Computed values

Formula, Symmetry, System, Method, Remark, Result, experiment
AlSb (aluminum antimonide), -, -, GW (G0W0 from PBE), -, calculated band gap 1.63 eV, band gap = 1.68 eV (27 K)
BAl5P6, Cm, -, PBE+D3(BJ), doubtful: it includes the strain energy of another functional's geometry, formation energy -0.45 eV/atom, -
W3MoTe8 (tungsten molybdenum telluride), Pmm2, -, rev-vdW-DF2, -, formation energy -0.10 eV/atom, -
Bi2S3, Pnma, +2% uniaxial strain along [010], PBE+D3(BJ), -, longest distance from Bi to its first shell of neighbours 3.267 Å; mean transverse strain -0.601 %, -